First-principles data

Ga5N2Sb2As (C2, monoclinic) by PBEsol → formation enthalpy -0.12 eV atom⁻¹
Ni2SbTe2 (P63/mmc, hexagonal) by MACE-MPA-0 (machine-learned potential) (remark: doubtful: it includes the strain energy of another functional's geometry) → formation enthalpy -0.28 eV atom⁻¹
Ti2Nb2MnFe7 (P3m1, trigonal) by LDA → formation enthalpy -0.36 eV atom⁻¹
rock-salt VC (Fm-3m) by LDA (remark: doubtful: it includes the strain energy of another functional's geometry) → formation enthalpy -0.53 eV atom⁻¹ [experiment: formation enthalpy = -100.9 kJ/mol (298 K)]
HfSn2Se6 (C2/m, monoclinic) by optB88-vdW → formation enthalpy -0.63 eV atom⁻¹
In5GaSe6 (Cm, monoclinic), 2D form, 1 layer thick by LDA (remark: doubtful: it includes the strain energy of another functional's geometry) → formation enthalpy -0.48 eV atom⁻¹
C49-TiSi2 by PET-OMAD-S (machine-learned potential) → formation enthalpy -0.67 eV atom⁻¹ [experiment: TiSi2 (Fddd): formation enthalpy = -170.9 kJ/mol (powder, high-temperature calorimetry)]
Sn3PbF8 (Pm-3m, cubic) by PBEsol → formation enthalpy -2.24 eV atom⁻¹
WMoS2Se2 (Pm, monoclinic) by r²SCAN+D3(BJ) → formation enthalpy -0.84 eV atom⁻¹
VTaC2 (P4/mmm, tetragonal) by SevenNet-0 (machine-learned potential) → formation enthalpy -0.49 eV atom⁻¹
Ti2NbVSi8 (C222) by PBEsol (remark: doubtful: it includes the strain energy of another functional's geometry) → formation enthalpy -0.64 eV atom⁻¹
Mn12Si3Ge (Pm-3m, cubic) by MACE-MPA-0 (machine-learned potential) → formation enthalpy -0.26 eV atom⁻¹
rock-salt SrSe (Fm-3m) by PBEsol+D3(BJ) → formation enthalpy -2.13 eV atom⁻¹ [experiment: formation enthalpy = -385.8 kJ/mol (298 K)]
CrSiTe3, sheet by rSCAN (remark: doubtful: it includes the strain energy of another functional's geometry) → formation enthalpy -0.31 eV atom⁻¹
TaSnSe4 (P2/m, monoclinic), 2D form, 1 layer thick by PET-OMat-S (machine-learned potential) (remark: doubtful: it includes the strain energy of another functional's geometry) → formation enthalpy -0.55 eV atom⁻¹
Si6SnC5 (P31m, trigonal) by SevenNet-l3i5 (machine-learned potential) → formation enthalpy 0.27 eV atom⁻¹
GeBi2Te4 (R3m, rhombohedral) by MACE-MPA-0 (machine-learned potential) (remark: doubtful: it includes the strain energy of another functional's geometry) → formation enthalpy -0.22 eV atom⁻¹ [experiment: GeBi2Te4 (R-3m): formation enthalpy = -114 kJ/mol]
ScAl2InN4 (Cmmm, orthorhombic) by PBE → formation enthalpy -0.78 eV atom⁻¹
FeCoN (Pmn21, orthorhombic) by PBE → formation enthalpy 0.08 eV atom⁻¹
Sn2Pb3Ge3Te2Se6 (Cm, monoclinic) by r²SCAN+rVV10 (remark: doubtful: it includes the strain energy of another functional's geometry) → formation enthalpy -0.34 eV atom⁻¹
GaAl2As2P (P3m1, trigonal) by PET-MAD-S 1.6 (machine-learned potential) → formation enthalpy -0.59 eV atom⁻¹
BaSrAl4Ga4 (C2/m) by PBE+D3(BJ) (remark: doubtful: it includes the strain energy of another functional's geometry) → formation enthalpy -0.38 eV atom⁻¹
AgCu (R-3m) by WC (remark: doubtful: it includes the strain energy of another functional's geometry) → formation enthalpy 0.15 eV atom⁻¹
ScNbO4 (I41/a, tetragonal) by PBE → formation enthalpy -3.05 eV atom⁻¹
In2Ga2SSe3 (P3m1, trigonal) by PBE+D3(BJ) → formation enthalpy -0.52 eV atom⁻¹
RuIr (R-3m, rhombohedral) by PET-MAD-S 1.6 (machine-learned potential) → formation enthalpy -0.01 eV atom⁻¹
IrPtRh4Co6 (P1) by r²SCAN+rVV10 (remark: doubtful: it includes the strain energy of another functional's geometry) → formation enthalpy -0.01 eV atom⁻¹
chalcopyrite CuInSe2 by PBEsol → formation enthalpy -0.41 eV atom⁻¹ [experiment: formation enthalpy = -200 kJ/mol]
Ti2NbVO8 (Immm, orthorhombic) by LAK (remark: doubtful: it includes the strain energy of another functional's geometry) → formation enthalpy -3.12 eV atom⁻¹
Ni8SnGeSi6 (Amm2, orthorhombic) by PBEsol → formation enthalpy -0.42 eV atom⁻¹
InPbTe2 (R-3m, rhombohedral) by PET-OMAD-S (machine-learned potential) → formation enthalpy -0.32 eV atom⁻¹
In2Ga2AlSb5 (R3m, rhombohedral) by r2SCAN → formation enthalpy -0.22 eV atom⁻¹